DFT results

wurtzite GaP (P6$_{3}$mc, hexagonal) | hybrid DFT (HSE06) | calculated lowest direct bandgap: 2.112 eV [observed: GaP (P63mc): band gap = 2.19 eV (nanostructure, film, 10 K, photoluminescence excitation)]
HfSi7C8 (P3m1) | DFT (PBEsol) | m$_{h}$* (harmonic average over directions): 0.824 m_0
Hf$_{3}$Sn$_{3}$P$_{5}$N$_{3}$ (P$\bar{6}$, hexagonal), on the lattice of Sn3Ge3P5N3 | DFT (r2SCAN) | DOS within ~0.4 eV of E$_{F}$: 0.153 states/eV per atom
Sn3PbSe2Te2 (I4/mmm), +1.5% biaxial strain in the (001) plane | DFT (LDA) | E$_{strained}$ − E$_{unstrained}$: 5.449 meV per atom | average in-plane stress (σ$_{xx}$ + σ$_{yy}$)/2 (tensile > 0): 2.123 GPa
ordered Hf$_{0.5}$Zr$_{0.5}$O$_{2}$ (P2$_{1}$/c, monoclinic) | DFT (PBE) | min. NN distance for Zr: 2.110 Å
SnAuAgMg (F$\bar{4}$3m, cubic) | PET-OMAD-S (machine-learned potential) | ΔH$_{f}$: -0.23 eV atom⁻¹
CoIr$_{7}$Ti$_{4}$ (C2/m, monoclinic), at 2.5 GPa | DFT (PBEsol) | distance from Ir to its farthest first-shell neighbor: 3.018 Å | change in cell volume: -0.920 %
NaGe$_{5}$ (P$\bar{4}$2$_{1}$m, tetragonal), +2% uniaxial strain along [110] | DFT (LDA) | DOS within ~0.4 eV of E$_{F}$: 0.204 states/eV per atom | stress along the uniaxial loading direction (positive for tension): 2.505 GPa
ordered Hf$_{0.75}$Ti$_{0.25}$O$_{2}$ (P2/m, monoclinic) | MACE-MPA-0 (machine-learned potential) | cell volume per atom: 12.2 Å³ per atom
La2FeBiO6 (R-3) | CHGNet 0.3.0 (machine-learned potential) (remark: not the ground state) | cell volume per atom: 14.8 Å³ per atom
Ge$_{5}$Si$_{7}$ (Cm, monoclinic) | MACE-MPA-0 (machine-learned potential) (remark: without LO-TO splitting) | highest-frequency Γ mode without LO–TO splitting: 399 cm-1
ordered Zr$_{0.5}$Ti$_{1.5}$VN$_{3}$ (Pmm2, orthorhombic), +1.6% biaxial strain in the (001) plane | GFN1-xTB (tight binding) | cell volume per atom: 8.9 Å³ per atom
MoTiS$_{3}$Se (P3m1, trigonal) | DFT (LDA) | cell volume per atom: 17.9 Å³ per atom
Ge2BiSb3Te8 (R3m), -1% biaxial strain in the (0001) plane | DFT (PBE) | lattice parameter a: 4.288 Å | unit-cell edge length c: 81.26 Å | density: 6.700 g/cm³ | nearest-neighbor distance averaged over all atoms: 3.014 Å | shortest bond length from Bi to its first coordination sphere: 3.074 Å | distance from Bi to its farthest first-shell neighbor: 3.351 Å
Al4TeSeS2 (P3m1), at 6 GPa | LAK | CBM effective mass: 0.63 m_0
CuCo (I4$_{1}$/amd, tetragonal) | DFT (PBEsol) (remark: doubtful: it includes the strain energy of another functional's geometry) | ΔH$_{f}$: 0.17 eV atom⁻¹
Zr$_{2}$Au$_{2}$Cs$_{2}$PN$_{3}$ (Fmm2, orthorhombic) | PET-OMAD-S (machine-learned potential) | ΔH$_{f}$: -0.55 eV atom⁻¹
SrI2 (Fm-3m), +3% biaxial strain in the (001) plane, other dimensions held | HSE06@PBE | calculated lowest direct bandgap: 3.994 eV
HfVN2 (P-6m2), -1.2% biaxial strain in the (0001) plane | DFT (LDA) | cell volume per atom: 9.5 Å³ per atom
NaNbF3 (Pm-3m), at 12 GPa | DFT (r2SCAN) | DOS within ~0.2 eV of E$_{F}$: 0.976 states/eV per atom
Hf2ZrNbS8 (P-3m1) | DFT (PBE) (remark: doubtful: it includes the strain energy of another functional's geometry) | ΔH$_{f}$: -1.49 eV atom⁻¹
ordered GeSe$_{0.5}$Te$_{0.5}$, sheet | GLLB-SC | m$_{h}$* (harmonic average over directions): 0.172 m_0
AlGa$_{2}$In$_{3}$Sb$_{6}$ (Cm, monoclinic) | DFT (r2SCAN) | ΔH$_{f}$: -0.22 eV atom⁻¹
Cs2GeCl3I3 (R3m), +0.75% uniaxial strain along [0001] | DFT (PBE) | E$_{strained}$ − E$_{unstrained}$: 0.069 meV per atom | stress along the uniaxial loading direction (positive for tension): 0.076 GPa
Mo2SSeTe2 (P3m1) | PBE+D3(BJ) | cell volume per atom: 21.1 Å³ per atom
CaC2-type SrC$_{2}$, +1.5% uniaxial strain along [110] | PBEsol+D4 | E$_{strained}$ − E$_{unstrained}$: 1.255 meV per atom | stress along the uniaxial loading direction (positive for tension): 1.426 GPa
CdS (P6$_{3}$mc, hexagonal), on the lattice of CdSe | DFT (PBEsol) | calculated lowest direct bandgap: 0.788 eV [observed: unstrained CdS (P63mc): band gap = 2.42 eV (bulk)]
CrMoSi$_{2}$ (P2$_{1}$, monoclinic) | vdW-DF | DOS within ~0.2 eV of E$_{F}$: 0.958 states/eV per atom
GaAl2P3 (P3m1) | DFT (r2SCAN) | shear modulus (VRH average): 53.93 GPa | Young's modulus (Voigt–Reuss–Hill average): 134.8 GPa | second-order elastic constant C$_{11}$: 172.8 GPa | second-order elastic constant C$_{12}$: 54.44 GPa | second-order elastic constant C$_{13}$: 44.45 GPa
WMo2S6, sheet | rev-vdW-DF2 | calculated lowest direct bandgap: 1.782 eV
RhRu$_{2}$ (C2/c, monoclinic), +1.2% uniaxial strain along [001] | DFT (r2SCAN) | cell volume per atom: 13.7 Å³ per atom
ordered Ta$_{0.5}$Nb$_{0.5}$As$_{0.5}$P$_{0.5}$ (Imm2, orthorhombic), +2.4% biaxial strain in the (001) plane | DFT (PBE) | distance from Ta to its farthest first-shell neighbor: 2.650 Å | strain along the (001) plane normal: -2.129 %